| compound | space group | theory | result | expt. |
|---|---|---|---|---|
| HfOTi$_2$ | #65 | HSE06 | lowest optical phonon at the zone centre (negative if imaginary) 148.3 cm⁻¹ | - |
| anti-ReO3 tricopper nitride | - | PBEsol+U | volume 13.8 Å³/atom | volume 13.87 Å³/atom (diffraction) |
| HfNiY | #129 | r2SCAN | resistivity times mean free path, ρλ (along c) 15.43 10⁻¹⁶ Ω m² | - |
| In$_2$Rh | #140 | PBEsol | lattice constant a 6.369 Å; lattice constant c 5.780 Å; density 9.422 g/cm³; mean distance to the nearest neighbour 2.748 Å | - |